DFT results

cubic ZrNH (space group F-43m) / rev-vdW-DF2 (remark: without LO-TO splitting) / top optical phonon 1166 cm-1
monoclinic Ti4BO (space group P2/m) / PBEsol / density 4.729 g/cm³ / mean distance to the nearest neighbour 2.114 Å / lattice constant a 4.817 Å / lattice constant b 2.999 Å / lattice constant c 5.314 Å / β of the conventional cell 93.22 °
monoclinic FeC2N2S2 (space group C2/m) / PBEsol+DMFT (remark: not the ground state) / largest lasting moment of a d shell in the paramagnet 3.761 μB / largest instantaneous moment of a d shell 3.804 μB
tetragonal SrInAlSe4 (space group P4/nbm) / r2SCAN / hole mass (harmonic mean over directions) 0.849 m_e / highest zone-centre vibration of the computed cell 382.6 cm⁻¹
rutile-type RuO2 / MACE-MPA-0 (machine-learned potential) / lowest optical phonon at the zone centre (negative if imaginary) 136.2 cm⁻¹
BaCdPt2O6 (space group Amm2) / DD-r2SCANH / computed smallest direct gap 2.385 eV
tetragonal MgCd2Hg2Te5 (space group I-4m2) / PBEsol / volume 34 Å³/atom
hexagonal Y3RuAl3Sn2 (space group P-62m) / PBEsol / phonon-limited resistivity at 300 K 66 μΩ cm
cubic La2ZnSi (space group Fm-3m) / MS0 / volume 25 Å³/atom
tetragonal Ti2PdNi3Al2 (space group P-4m2), +1.5% shear strain between [001] and [100] / PBEsol (remark: without LO-TO splitting) / top optical phonon 348 cm-1
tetragonal MnPd5 (space group P4/mmm) / PBEsol (remark: not the ground state) / density of states within about 0.2 eV of the Fermi level 1.375 states/eV per atom / spin polarisation near the Fermi level 19.81 % / shear modulus (Hill average) 58.77 GPa / Young's modulus (Hill average) 159.4 GPa / elastic constant C11 279.1 GPa / elastic constant C12 105.5 GPa
FeAuNi (space group I4mm) / HSE06 / net moment 1.4 μB/atom
Sc2Hf2O7 (space group Fd-3m) / r2SCAN+D3(BJ) / volume 12 Å³/atom
CsKH2S2 (space group Pm) / vdW-DF3-opt2 (remark: doubtful) / hole mass (harmonic mean over directions) 1.005 m_e
orthorhombic NbVO5 (space group Pmn21) / r2SCAN / lowest optical phonon at the zone centre (negative if imaginary) 39.76 cm⁻¹ / mean electronic relative permittivity 5.063 / long-wavelength refractive index (mean over directions) 2.250
monoclinic CaGa3Ge (space group Cm) / LDA / density of states within about 0.2 eV of the Fermi level 0.287 states/eV per atom
Cu2ZnSnS4 (space group P-42c) / PET-OMat-S (machine-learned potential) / volume 20 Å³/atom; vs expt.: Cu2ZnSnS4 (I-4): volume 20.02 Å³/atom (293 K, diffraction)
tetragonal MnFe2Co3 (space group P4/mmm) / PBEsol / bulk modulus 213 GPa
CaB2SiO6 (space group R-3) / AK13 / mean electronic relative permittivity 2.837 / long-wavelength refractive index (mean over directions) 1.684 / birefringence (extraordinary less ordinary index) -0.107
monoclinic Ba4RhAsBrCl (space group P2/m), +2% uniaxial strain along [010] / SevenNet-0 (machine-learned potential) / volume 37 Å³/atom
orthorhombic Ra2Zn4AsP3 (space group Amm2) / LDA / volume 21 Å³/atom
tetragonal LiAlSe2 (space group P-4m2) / rev-vdW-DF2 / mean electron mass 0.20 m_e
orthorhombic Al3B2As5 (space group Imm2), -1.5% biaxial strain in the (100) plane / PET-MAD-S 1.6+D3(BJ) (machine-learned potential) / energy relative to the unstrained cell 5.950 meV/atom / mean in-plane stress, positive in tension -3.456 GPa
rhombohedral Mg4SiGe (space group R-3m) / PBEsol / elastic constant C44 45.73 GPa / Poisson's ratio (Hill average) 0.177 / longitudinal speed of sound in a polycrystal 6.698 km/s / transverse speed of sound in a polycrystal 4.197 km/s / elastic Debye temperature 496.7 K